{"formula": "PdCo", "sg": "P6̄m2, no. 187", "xc": "HSE12s", "theoretical band gap [eV]": 0.00, "expt.": "Pd0.5Co0.5 (alloy): band gap = 0 eV (metallic, no gap)"}
{"formula": "Mg5Y", "sg": "P4/mmm", "case": "(101) surface, 13.3 Å film", "xc": "HSE", "theoretical band gap [eV]": 0.00}
{"formula": "AlZnCuPd(110)", "sg": "P4mm, no. 99", "case": "6.4 Å thick", "xc": "HSE", "theoretical band gap [eV]": 0.00}
{"formula": "SeS₃", "sg": "P1, no. 1", "xc": "revM11", "theoretical band gap [eV]": 6.83}
{"formula": "ScNbSi", "sg": "P4/nmm", "case": "(001) surface, 14.6 Å film", "xc": "r²SCAN", "theoretical band gap [eV]": 0.00}
{"formula": "orthorhombic perovskite yttrium indium oxide(100)", "case": "5.8 Å thick", "xc": "r2SCAN+rVV10", "theoretical band gap [eV]": 2.34, "expt.": "bulk YInO3 (P63cm): band gap = 3.8 eV (powder, diffuse reflectance edge)"}
{"formula": "AgPtLa₂Mg₄(110)", "sg": "Amm2, no. 38", "case": "9.7 Å thick", "xc": "vdW-DF2", "theoretical band gap [eV]": 0.00}
{"formula": "K2NiF4-type dicalcium silicate(001)", "sg": "I4/mmm, no. 139", "case": "17.4 Å thick", "xc": "GGA-PBEsol", "theoretical band gap [eV]": 3.16}
{"formula": "InAg₃(101̄0)", "sg": "P6₃/mmc, no. 194", "case": "10.2 Å thick", "xc": "HSE", "theoretical band gap [eV]": 0.00}
{"formula": "Al₂VTi₃N₂(112̄0)", "sg": "P3m1, no. 156", "case": "4.4 Å thick", "xc": "LDA", "theoretical band gap [eV]": 0.00}
{"formula": "Au2GeSb", "sg": "Pmmn", "xc": "r²SCAN", "theoretical band gap [eV]": 0.00}
{"formula": "SnPd", "case": "(110) slab, roughly 10 Å in thickness, outermost Sn sites occupied by Pb", "xc": "HSE", "theoretical band gap [eV]": 0.00}
{"formula": "CoCuK₂H₆(112̄0)", "sg": "P3̄m1, no. 164", "case": "11.1 Å thick", "xc": "HSE", "theoretical band gap [eV]": 2.44}
{"formula": "fluorite-type Ga₂Au", "xc": "LDA", "theoretical band gap [eV]": 0.00, "expt.": "band gap = 0 eV (CaF2 type, a metal, no gap)"}
{"formula": "Al₂VTi(100)", "sg": "I4/mmm, no. 139", "case": "7.7 Å thick", "xc": "HSE", "theoretical band gap [eV]": 0.00}
{"formula": "GaNi₂Ge₂(100)", "sg": "Pmmn, no. 59", "case": "6.0 Å thick", "xc": "HSE", "theoretical band gap [eV]": 0.00}
{"formula": "Zn₆AgPt₅(010)", "sg": "Cmmm, no. 65", "case": "6.0 Å thick", "xc": "r²SCAN", "theoretical band gap [eV]": 0.00}
{"formula": "Mo₄W₃Nb₄", "sg": "C2/m, no. 12", "xc": "LDA", "theoretical band gap [eV]": 0.00}
{"formula": "hexagonal YH₃O₃(0001)", "case": "7.0 Å thick", "xc": "GGA-PBEsol", "theoretical band gap [eV]": 4.16}
{"formula": "scandium(III) sulfide(001)", "sg": "Fddd, no. 70", "case": "21.8 Å thick", "xc": "MS0", "theoretical band gap [eV]": 1.79, "expt.": "bulk Sc2S3 (Fddd): band gap = 2.8 eV"}
{"formula": "Ag₆Rh₂Sc₇Mg", "sg": "I4mm, no. 107", "xc": "HSE", "theoretical band gap [eV]": 0.00}
{"formula": "InTiHf₃(001)", "sg": "Cmcm, no. 63", "case": "8.7 Å thick", "xc": "HISS", "theoretical band gap [eV]": 0.00}
{"formula": "copper aluminum diselenide(101)", "sg": "P4₂/m, no. 84", "case": "16.7 Å thick", "xc": "r2SCAN+D3(BJ)", "theoretical band gap [eV]": 2.29, "expt.": "bulk CuAlSe2 (chalcopyrite, I-42d): band gap = 2.67 eV"}
{"formula": "GaInSbAs", "sg": "P1", "xc": "HSE", "theoretical band gap [eV]": 0.17}